First-principles data

Q: What does r2SCAN meta-GGA give for LiMg$_{14}$Sn [No. 38]?
A: The density of states within about 0.4 eV of the Fermi energy is 0.369 states/eV per atom.

Task: estimate the PBE0 result for GeMg$_2$O$_6$Si [No. 146] (remark: doubtful: it includes the strain energy of another functional's geometry).
Answer: MgGeO$_3$–MgSiO$_3$ mixing energy (R$\bar{3}$ endmembers as reference) 6.863 meV/atom

Q: What does WC give for an AlCu(11$\bar{2}$0) slab [No. 166] (t$_{film}$ = 6.9 Å)?
A: The work function φ is 4.28 eV.

Task: estimate the DFT (PBE) result for a neutral Ga vacancy in GaAlP2 [R3m] (28-atom cell, from the pure elements).
Answer: formation energy E$_f$ 4.58 eV

Q: What does rSCAN give for an ultrathin sheet of Ga$_2$SeTe [No. 160] (thickness 1 layer) (remark: doubtful)?
A: The EA is 3.70 eV.

Q: What does vdW-DF-cx give for the (100) facet of stishovite (O$_2$Si) (t$_{film}$ = 8.4 Å)?
A: The ionisation energy is 8.80 eV.
As measured, O2Si (amorphous) has an ionisation energy of 9.4 eV.

Q: What does SevenNet-0 (machine-learned potential) give for $\mathrm{F_{i}}^{0}$ in GaIn$_3$O$_6$ [No. 146] (vs. pure elements, 40 atoms/cell)?
A: The formation energy E$_f$ is -0.12 eV.

Q: What does DFT (PBE) give for ClO$_8$Y$_6$ [No. 2] (intermediate defect pair)?
A: The binding energy E$_b$ of the defect pair (negative for attraction) is -0.939 eV.

Task: estimate the PET-MAD-S 1.6 (machine-learned potential) result for the (0001) surface of InC [P63/mmc] (7.5 Å film).
Answer: γ$_{surf}$ 0.55 J/m2

Task: estimate the MACE-MPA-0 (machine-learned potential) result for Ga4TeS3Se2 [P1].
Answer: formation energy -0.56 eV/atom

Q: What does DFT-LDA give for a sheet of ZrSSe [C2/m] (2 layers)?
A: The EA is 5.58 eV.

Task: estimate the DFT (PBEsol) result for rutile SnO2 [P42/mnm].
Answer: formation energy -1.78 eV/atom
Experimentally, it has a formation enthalpy of -580.9 kJ/mol (298 K, Barin thermochemical tables).

Q: What does DFT (PBE) give for a (111) slab of Cu$_3$Ni (thickness ≈ 8 Å, Pt substituted for the outermost Cu) (remark: doubtful)?
A: The magnetic moment per atom is 0.11 μB per atom.

Q: What does DFT (PBEsol) give for MoN$_2$W [No. 156]?
A: The cell length a is 2.833 Å and the lattice constant c is 11.39 Å.

Task: estimate the DFT (PBEsol) result for an AgGeLi$_2$(110) slab [No. 225] (t$_{film}$ = 4.4 Å).
Answer: work function φ 3.31 eV

Task: estimate the DFT (PBEsol) result for a F$_3$Lu(10$\bar{1}$0) slab [No. 164] (t$_{film}$ = 16.5 Å).
Answer: EA 2.02 eV

Q: What does DFT-LDA give for S substituting for F in CaF2 [Fm-3m] (1 in 16) (remark: doubtful: it includes the strain energy of another functional's geometry)?
A: The substitution energy E$_{sub}$ is 7.82 eV.

Task: estimate the r²SCAN+rVV10 result for CdMnSe$_2$ [No. 8].
Answer: maximum site-projected spin moment 4.303 Bohr magnetons

Task: estimate the r²SCAN+D3(BJ) result for a sheet of WMoTe4 [Cm] (3 layers).
Answer: calculated E$_{gap}$ 1.04 eV

Q: What does SevenNet-l3i5 (machine-learned potential) give for $\mathrm{V_{Al}}^{0}$ (10-fold site) in Al$_{11}$La$_3$ [No. 12] (28-atom host supercell, La-rich regime)?
A: The formation energy E$_f$ is 0.29 eV.

Q: What does PBE+D3(BJ) give for an ultrathin sheet of Se$_4$SnTi [No. 10] (2-layer stack)?
A: The cleaving energy is 0.44 J/m2.

Q: What does DFT (PBEsol) give for $\mathrm{S_{Se}}$ in cubic CuSe$_2$ (12.5% S-doped)?
A: The density of states within about 0.4 eV of the Fermi energy is 0.562 states/eV per atom.

Q: What does r2SCAN meta-GGA give for Cd$_5$Se$_2$Te$_3$ [No. 8]?
A: The cell length a is 7.831 Å, the b-axis lattice constant is 4.521 Å and the lattice constant c is 18.62 Å.

Task: estimate the DFT-LDA result for LiNaNb$_2$O$_6$ [No. 146].
Answer: calculated E$_{gap}$ 4.01 eV

Task: estimate the PET-OMat-S (machine-learned potential) result for a HgSe$_2$Zn(11$\bar{2}$0) slab [No. 156] (t$_{film}$ = 6.3 Å).
Answer: γ$_{surf}$ 0.15 J/m2

Q: What does DFT (PBE) give for Cl$_8$GePb$_2$Sn [No. 6]?
A: The mean atomic volume is 30.3 A^3/atom.

Q: What does RPBE give for Pt2PdNiSi4 [Pm]?
A: The density of states within about 0.4 eV of the Fermi energy is 0.276 states/eV per atom.

Task: estimate the DFT-LDA result for a RuS$_2$(100) slab [No. 58] (t$_{film}$ = 11.3 Å) (remark: doubtful: it includes the strain energy of another functional's geometry).
Answer: γ$_{surf}$ 2.19 J/m2

Task: estimate the PBE+D3(BJ) result for an ultrathin sheet of SeTeV [No. 156] (thickness 1 layer) (remark: doubtful).
Answer: work function φ 4.94 eV

Task: estimate the DFT (PBEsol) result for a zinc blende InSb(110) slab [No. 216] (t$_{film}$ = 13.8 Å).
Answer: ionisation energy 4.53 eV
In experiments on it, the ionisation energy is 4.77 eV (single crystal, (110) face, photoelectric threshold).

Task: estimate the DFT (PBEsol) result for a neutral Zr vacancy (site 2 of 2) in HfZr3O8 [Amm2] (24-atom cell).
Answer: average outward movement of the atoms coordinating the defect site 0.058 Å and max. displacement of host atoms 0.298 Å

Q: What does DFT-LDA give for C substituting for N (site 4 of 4) in α-Si3N4 [P31c] (1 in 16) (remark: doubtful: it includes the strain energy of another functional's geometry)?
A: The substitution energy E$_{sub}$ is 4.94 eV.